Calculated properties

Br3 Cl1 Cs2 Hg1 (Immm) (biaxially strained by -0.5% in the (100) plane) was studied in DFT-PBEsol, where its computed minimum direct band gap equals 2.157 eV.

cubic germanium selenide was studied in PBEsol0 (remark: doubtful: the k-points may have missed a band edge, or a crossing of bands), where its computed minimum direct band gap equals 0.776 eV. In experiments on GeSe (Pnma), the smallest direct gap is 1.15 eV (single crystal, room-temperature absorption).